Calculations on MgNb₂C (R3m) with r²SCAN+rVV10 yield an electronic DOS in a window of about ±0.2 eV centered on the Fermi energy of 0.461 states/eV per atom and a Fermi velocity averaged over the Fermi surface of 2.734 10⁵ m/s.
Calculations on Heusler TiCo₂Al (Fm3̄m) with WC yield an electronic DOS in a window of about ±0.2 eV centered on the Fermi energy of 0.468 states/eV per atom, a Fermi velocity averaged over the Fermi surface of 2.916 10⁵ m/s, a spin polarization P close to the Fermi level of 63.30 % and a largest local magnetic moment (spin contribution) of 0.580 Bohr magnetons. Experiment gives it an ordered moment of 0.35 μB (for Co).
Calculations on NiAgCu₆ (Pmm2) (-1% isotropic strain within the (010) plane) with SG4 yield an electronic DOS in a window of about ±0.2 eV centered on the Fermi energy of 0.412 states/eV per atom.
Calculations on SnC (tin monocarbide) (R3̄m) (using the GeC cell parameters) with PBEsol+D3(BJ)+SOC yield an electronic DOS in a window of about ±0.2 eV centered on the Fermi energy of 0.132 states/eV per atom.
Calculations on Fe₂Pd₃Ni₃ (Pmmm) (-2% isotropic strain within the (001) plane) with r²SCAN+rVV10 yield an electronic DOS in a window of about ±0.2 eV centered on the Fermi energy of 0.604 states/eV per atom, a spin polarization P close to the Fermi level of -57.17 %, a largest local magnetic moment (spin contribution) of 3.400 Bohr magnetons, an orbital moment m_orb of the most strongly magnetic element of 0.048 Bohr magnetons, a total energy per atom referenced to zero strain of 8.978 meV/atom and a mean in-plane stress σ_∥ (positive = tensile) of -5.862 GPa.
With LDA, we obtain for NbTi₃P₂ (I4mm) (remark: doubtful: the average over energy may be far from the value at the Fermi level itself, and can even change the other way) an electronic DOS in a window of about ±0.2 eV centered on the Fermi energy of 0.662 states/eV per atom.
With r²SCAN+rVV10, we obtain for Hf₂ZrVN₄ (Pmmm) (using the Hf₂ZrTiN₄ cell parameters) an electronic DOS in a window of about ±0.2 eV centered on the Fermi energy of 0.289 states/eV per atom, a spin polarization P close to the Fermi level of 2.32 % and a largest local magnetic moment (spin contribution) of 2.082 Bohr magnetons.
With r2SCAN, we obtain for La2PdPtGe2N2 (P-4m2) (+1.6% uniaxial strain along [110]) an electronic DOS in a window of about ±0.2 eV centered on the Fermi energy of 0.394 states/eV per atom, a total energy per atom referenced to zero strain of 1.203 meV/atom and a σ (uniaxial, tension positive) of 1.381 GPa.
Calculations on TaNbCo₄Al₂ (P4/mmm) with WC yield an electronic DOS in a window of about ±0.2 eV centered on the Fermi energy of 0.429 states/eV per atom, a spin polarization P close to the Fermi level of 23.89 % and a largest local magnetic moment (spin contribution) of 0.915 Bohr magnetons.
With PBEsol, we obtain for TaOsAgO₆ (P312) an electronic DOS in a window of about ±0.2 eV centered on the Fermi energy of 0.448 states/eV per atom, a spin polarization P close to the Fermi level of 31.64 % and a largest local magnetic moment (spin contribution) of 1.229 Bohr magnetons.
Calculations on SbTeO (I4/mmm) with optB86b-vdW yield an electronic DOS in a window of about ±0.2 eV centered on the Fermi energy of 0.206 states/eV per atom.
With PBEsol, we obtain for TaRhNi₄ (F4̄3m) (+2% (111) biaxial strain, out-of-plane dimension fixed) an electronic DOS in a window of about ±0.2 eV centered on the Fermi energy of 1.181 states/eV per atom, a total energy per atom referenced to zero strain of 16.98 meV/atom and a mean in-plane stress σ_∥ (positive = tensile) of 10.81 GPa.